compound & symmetry & case & method & result & observed \\
\hline
hexagonal molybdenum phosphide & - & - & DFT (LDA) & N(E) within ~0.2 eV of E$_F$ 0.382 states/eV per atom; mean Fermi velocity ⟨v$_F$⟩ 6.342 10⁵ m/s & - \\
Cu$_2$HgSnS$_2$Te$_2$ & #42 & - & DFT-r2SCAN & N(E) within ~0.2 eV of E$_F$ 0.085 states/eV per atom & - \\
In$_3$BPSb$_3$ & #160 & using the In$_3$BAsSb$_3$ cell parameters & SG4 & N(E) within ~0.2 eV of E$_F$ 0.117 states/eV per atom & - \\
Ti$_3$Mo$_5$ & #38 & - & DFT-HSE06 & N(E) within ~0.2 eV of E$_F$ 0.882 states/eV per atom & - \\
FeCu4S4 & I-42m & at 1.5 GPa & DFT-PBEsol & N(E) within ~0.2 eV of E$_F$ 0.341 states/eV per atom; spin polarisation of the electronic states near the Fermi level 83.86 %; highest spin magnetic moment among all atomic sites 2.876 μB & - \\
RhRuAl$_2$ & #225 & - & DFT-r2SCAN & N(E) within ~0.2 eV of E$_F$ 0.255 states/eV per atom; mean Fermi velocity ⟨v$_F$⟩ 8.998 10⁵ m/s; Voigt–Reuss–Hill shear modulus 133.6 GPa; VRH-averaged elastic modulus E 333.7 GPa; elastic tensor component C$_{11}$ 406.3 GPa; elastic tensor component C$_{12}$ 129.4 GPa & - \\
SrMnGe & #129 & -2% [001] uniaxial strain & DFT-PBEsol & N(E) within ~0.2 eV of E$_F$ 0.687 states/eV per atom; spin polarisation of the electronic states near the Fermi level -33.84 %; highest spin magnetic moment among all atomic sites 2.290 μB; strain energy 0.887 meV per atom; tension-positive uniaxial stress -0.580 GPa & unstrained SrMnGe (P4/nmm): ordered moment 3.29 μB (powder, for Mn, neutron diffraction) \\
Ta$_3$InC & #63 & - & DFT-HSE06 & N(E) within ~0.2 eV of E$_F$ 0.262 states/eV per atom & - \\
Y$_2$Ga & #140 & - & r²SCAN+rVV10+SOC & N(E) within ~0.2 eV of E$_F$ 1.306 states/eV per atom & - \\
Y$_3$CuIn$_2$Al$_3$ & #189 & - & SCAN & N(E) within ~0.2 eV of E$_F$ 0.439 states/eV per atom & - \\
Hf$_2$MoIn & #123 & - & optB86b-vdW & N(E) within ~0.2 eV of E$_F$ 0.566 states/eV per atom; mean Fermi velocity ⟨v$_F$⟩ 4.215 10⁵ m/s & - \\
Cu$_2$ThSb$_2$ & #164 & - & DFT-PBEsol & N(E) within ~0.2 eV of E$_F$ 0.159 states/eV per atom; Voigt–Reuss–Hill shear modulus 17.82 GPa; VRH-averaged elastic modulus E 50.03 GPa; elastic tensor component C$_{11}$ 171.9 GPa; elastic tensor component C$_{12}$ 64.33 GPa; elastic tensor component C$_{13}$ 47.64 GPa & - \\